formula  symmetry  method  result  observed
terlinguaite (Hg2OCl)  -  HSE06  formation energy -0.45 eV/atom  -
Fe3Al2Si3  P-1  HSE06  calculated band gap 1.00 eV  band gap 0.18 eV (polycrystal, Arrhenius plot of resistivity)
KHgSb  P6_3/mmc  HSE06  density 5.66 g/cm³; energy above competing phases -98 meV/atom  -
LiAu2P  I41/amd  r²SCAN+rVV10  magnetic moment 0.00 μB/atom  -
La2SbO3(BO3)  Pm  PBE  density 5.75 g/cm³; energy above competing phases 93 meV/atom; cohesive energy 6.28 eV/atom  -
La13Mn2Cu2Ag2  Immm  r2SCAN  formation energy -0.01 eV/atom  -
TlPd2Te3  R-3m  r2SCAN  magnetic moment 0.00 μB/atom  -
LiCdI3  P3m1  vdW-DF3-opt2  magnetic moment 0.00 μB/atom  -
ordered Mg0.8Cd0.2Se0.2S0.8  I-4  r2SCAN  volume 23.9 Å³/atom  -
NaMgPtH6  F-43m  the learned potential PET-MAD, at its own relaxed structure and not DFT's  volume in a learned potential, at its own relaxed structure 9.22 Å³ per atom; formation energy in a learned potential, at its own relaxed structures -0.301 eV per atom; energy above rivals in a learned potential, at its own relaxed structures 67 meV per atom  -
Li4SiO4  R3m  HSE06  formation energy -2.27 eV/atom  Li4SiO4 (P21/m): formation enthalpy -556.9 kcal/mol, or -2.683 eV/atom (298 K)
SrPt2As2  P4/nmm  r2SCAN  magnetic moment 0.00 μB/atom  -
Be6Si3N8  P-4m2  PBE  density 3.10 g/cm³; cohesive energy 5.71 eV/atom  -
Y4Bi2Te3  R-3m  r²SCAN+rVV10  volume 33.6 Å³/atom  -
CaCoO3  P2_1/c  r²SCAN+U  largest atomic moment 2.40 μB; magnetisation 0.65 T; lead of parallel spins over the best other order 2 meV per magnetic atom  -
Sr6NiI10  P-1  r2SCAN  volume 45.8 Å³/atom  -